First-principles data

PbHg4SeTe4 (No. 160) by PET-OMAD-S (machine-learned potential) (remark: without LO-TO splitting) -> highest zone-center phonon 141 cm⁻¹
Y3SbBi2 (P-3m1) by DFT-HSE06 (remark: without LO-TO splitting) -> highest zone-center phonon 179 cm⁻¹
HfZrS2Se2 (Cm) by r2SCAN+D3(BJ) (remark: without LO-TO splitting) -> highest zone-center phonon 310 cm⁻¹
Ba2FeO2F2 (No. 139), using the Sr2FeO2F2 cell parameters by DFT-HSE06 (remark: without LO-TO splitting) -> highest zone-center phonon 465 cm⁻¹
CaPbTe2 (No. 123) by PET-MAD-S 1.6 (machine-learned potential) (remark: without LO-TO splitting) -> highest zone-center phonon 146 cm⁻¹
Zr3TaC (No. 221), using the Ti3TaC cell parameters by DFT-r2SCAN (remark: without LO-TO splitting) -> highest zone-center phonon 706 cm⁻¹
ordered Cs0.2K0.8H (No. 12), -0.5% isotropic strain within the (001) plane by DFT-r2SCAN (remark: without LO-TO splitting) -> highest zone-center phonon 771 cm⁻¹
OsNi5 (No. 65) by MACE-MPA-0 (machine-learned potential) (remark: without LO-TO splitting) -> highest zone-center phonon 242 cm⁻¹
SrZrF6 (No. 67) by DFT-PBEsol (remark: without LO-TO splitting) -> highest zone-center phonon 565 cm⁻¹
Cu2HgGeS2Te2 (No. 5), -2% isotropic strain within the (010) plane by DFT-PBEsol (remark: without LO-TO splitting) -> highest zone-center phonon 342 cm⁻¹
CdSnZn2Te4 (No. 82) by PET-OMat-S (machine-learned potential) (remark: without LO-TO splitting) -> highest zone-center phonon 160 cm⁻¹
rhombohedral beta-CuCNS by DFT-PBEsol (remark: without LO-TO splitting) -> highest zone-center phonon 2191 cm⁻¹; vs expt.: highest zone-centre phonon 2173 cm⁻¹ (3-layer polytype, powder, Raman)
GaAl4P2As3 (No. 44) by GFN1-xTB (tight binding) (remark: without LO-TO splitting) -> highest zone-center phonon 411 cm⁻¹
Pt2AuCu (No. 123), using the Ni2AuCu cell parameters by PET-OMat-S (machine-learned potential) (remark: without LO-TO splitting) -> highest zone-center phonon 277 cm⁻¹
Zr6WPt (No. 139), at 1.5 gigapascals by PET-OMAD-S (machine-learned potential) (remark: without LO-TO splitting) -> highest zone-center phonon 194 cm⁻¹
Ta2Ti3Ir (No. 166) by DFT-r2SCAN (remark: without LO-TO splitting) -> highest zone-center phonon 432 cm⁻¹
In2GaAlAs3P (No. 8), -2% isotropic strain within the (001) plane by DFT-HSE06 (remark: without LO-TO splitting) -> highest zone-center phonon 371 cm⁻¹
La6InAgZn4 (No. 139), uniaxially strained by -2.4% along [001] by DFT-r2SCAN (remark: without LO-TO splitting) -> highest zone-center phonon 133 cm⁻¹
ordered Cd0.5Zn0.5Se (No. 26) by DFT-PBEsol (remark: without LO-TO splitting) -> highest zone-center phonon 217 cm⁻¹
Nb9Fe2Ru (No. 12), +2% isotropic strain within the (001) plane by SevenNet-0 (machine-learned potential) (remark: without LO-TO splitting) -> highest zone-center phonon 193 cm⁻¹
KLaTi2O6 (No. 12), uniaxially strained by +1% along [010] by DFT-PBEsol (remark: without LO-TO splitting) -> highest zone-center phonon 827 cm⁻¹
Ni5Al3 (No. 65), +1% isotropic strain within the (010) plane by EAM (force field) (remark: without LO-TO splitting) -> highest zone-center phonon 401 cm⁻¹
ordered Ge0.125Si0.875 (No. 8), -2.4% isotropic strain within the (001) plane by DFT (LDA) (remark: without LO-TO splitting) -> highest zone-center phonon 533 cm⁻¹
TaIr (No. 123) by DFT-r2SCAN (remark: without LO-TO splitting) -> highest zone-center phonon 177 cm⁻¹
Mg6NiPtPd4 (No. 139), ε = +1.6% along [001], all other strain components zero by DFT-r2SCAN (remark: without LO-TO splitting) -> highest zone-center phonon 323 cm⁻¹
K2SnSe3 (No. 2), -1.5% isotropic strain within the (001) plane by DFT-r2SCAN (remark: without LO-TO splitting) -> highest zone-center phonon 267 cm⁻¹
Ru2CuAl3 (Cmmm) by DFT-r2SCAN (remark: without LO-TO splitting) -> highest zone-center phonon 393 cm⁻¹
CdZn5O6 (P3m1) by DFT-PBEsol (remark: without LO-TO splitting) -> highest zone-center phonon 562 cm⁻¹
Y2S2Te (No. 71) by DFT-PBEsol (remark: without LO-TO splitting) -> highest zone-center phonon 306 cm⁻¹
Zn2SnTe4 (No. 82) by r2SCAN+D3(BJ) (remark: without LO-TO splitting) -> highest zone-center phonon 200 cm⁻¹
Si3CSn2 (No. 44) by DFT-r2SCAN (remark: without LO-TO splitting) -> highest zone-center phonon 525 cm⁻¹
CrVO4-type InPO4 (No. 63) by DFT-PBEsol (remark: without LO-TO splitting) -> highest zone-center phonon 1086 cm⁻¹